Calculated properties

At the r²SCAN level, TaInO4 (#65) shows a θ_D from elastic constants of 469.8 K. At the r²SCAN level, Sr2Au2ZnSi5 (Amm2) (+0.5% uniaxial strain along [100]) shows a maximum distance from Zn to its first-shell neighbors of 2.614 angstrom and a strain averaged over the two transverse directions of -0.157 %. According to GGA-PBEsol, Sn2Ba3S7 (#139) has a softest optical mode frequency at q = 0 (negative if unstable) of 29.04 cm⁻¹. According to GGA-PBEsol, W2TiTa (#44) has an isotropic Poisson ratio (VRH) of 0.340, a longitudinal sound velocity v_l (polycrystalline) of 4.681 km/s, a v_t (polycrystal) of 2.307 km/s and a θ_D from elastic constants of 305.1 K. At the r²SCAN+D3(BJ)-ATM+SOC level, CaMgAg2Zn (F222) shows a mean atomic volume of 21.1 Å³ per atom. According to r²SCAN, Nb2V (#139) has a basal-plane ρλ of 4.248 10⁻¹⁶ Ω m² and a ρ_0λ along c of 5.999 10⁻¹⁶ Ω m². At the GGA-PBEsol level, IrCdF6 (#148) shows a softest optical mode frequency at q = 0 (negative if unstable) of 106.0 cm⁻¹. At the WC level, TaCu2Al3 (P4/mmm) shows a DOS within ~0.2 eV of E_F of 0.372 states/eV per atom. At the GGA-PBEsol level, Ca4Si2Se7S (#6) (remark: without LO-TO splitting) shows a top zone-centre optical mode of 474 cm⁻¹. According to GGA-PBEsol, NiMn2Co (#123) (remark: not the ground state) has a C12 of 450.8 GPa, a C13 of 300.8 GPa, a C33 of 431.1 GPa, a C44 of 208.0 GPa, a largest local magnetic moment (spin contribution) of 0.942 Bohr magnetons and an isotropic Poisson ratio (VRH) of 0.331. According to GGA-PBEsol, GaIn2AlS2Se4 (#1) (remark: doubtful) has a m_h* (harmonic average over directions) of 1.108 m0. According to HSE06, CdMg2O3 (#71) has a computed bandgap of 3.10 eV. According to LAK, WV (#38) (remark: doubtful) has a DOS within ~0.2 eV of E_F of 0.953 states/eV per atom. At the LDA level, TiWCu (P4/nmm) (+1.2% biaxial strain in the (110) plane) shows a DOS within ~0.2 eV of E_F of 0.545 states/eV per atom. At the PET-MAD-S 1.6 (machine-learned potential) level, RhTa (#123) (remark: without LO-TO splitting) shows a top zone-centre optical mode of 178 cm⁻¹. According to HSE12s, ScAsSe (#139) has a mean atomic volume of 19.5 Å³ per atom. At the MACE-MPA-0 (machine-learned potential) level, CdNaClBr2 (#11) (remark: without LO-TO splitting) shows a top zone-centre optical mode of 217 cm⁻¹. At the PET-OMat-S (machine-learned potential) level, AlAuTe2 (#122) shows a mean atomic volume of 30.9 Å³ per atom. At the TPSSh level, InYN2 (#31) shows a computed E_g^dir of 1.784 eV. At the HISS level, Al2In4AsSb5 (#156) (under biaxial strain of -2% in the (0001) plane) shows a computed E_g^dir of 0.620 eV, an E(ε) − E(0) of 9.621 meV/atom and a ⟨σ_∥⟩ (tension positive) of -2.513 GPa. According to SOGGA, Li3BN2 (#136) has a computed bandgap of 3.34 eV. At the PET-OMat-S (machine-learned potential) level, Sn5Ge4Si (#44) (external pressure of 4 GPa) shows a softest optical mode frequency at q = 0 (negative if unstable) of 26.55 cm⁻¹. At the HISS level, Sc2SeP (#166) (remark: without LO-TO splitting) shows a top zone-centre optical mode of 361 cm⁻¹. At the HSE06+BSE level, CN (#58) (under biaxial strain of -3% in the (010) plane) shows a n(589 nm) with excitonic effects of 2.289. In the lab, CN (Pbca) shows a refractive index of 1.462 (film, at 670 nm, 100 K, two-laser interferometry). At the r²SCAN level, Zn2SSe (#156) (under biaxial strain of +1% in the (0001) plane) shows a unit-cell parameter a of 3.940 angstrom, a lattice constant c of 6.377 angstrom, a mass per unit volume of 4.684 g cm⁻³, a mean distance to the closest neighbouring atom of 2.373 angstrom, a minimum distance from Se to its nearest neighbors of 2.435 angstrom and a maximum distance from Se to its first-shell neighbors of 2.458 angstrom. According to GGA-PBEsol, AlGa4ScN6 (#156) has a formation enthalpy of -0.87 eV/atom. At the HSE12s level, Fe6Co3SiGe2 (C2/m) shows a magnetization M of 2.08 Bohr magnetons per atom. According to GGA-PBEsol, AlGaScN3 (#107) (external pressure of 2.5 GPa) has a mean atomic volume of 9.7 Å³ per atom. According to PET-OMat-S (machine-learned potential), Ti3FeRh2 (P4/mmm) (on the lattice of Zr3FeRh2) (remark: without LO-TO splitting) has a top zone-centre optical mode of 195 cm⁻¹. According to rev-vdW-DF2, Al2Ga2Ba2Se7S (#8) has an effective mass of electrons of 0.32 m0. According to PET-OMAD-S (machine-learned potential), InSb has a mean atomic volume of 34.6 Å³ per atom. As measured, InSb (F-43m) has a volume of 33.98 Å³/atom (diffraction). At the vdW-DF3-opt2 level, ScLaO3 (#187) shows a mean atomic volume of 18.5 Å³ per atom. Experiment gives ScLaO3 (Pnma) a volume of 13.31 Å³/atom (diffraction).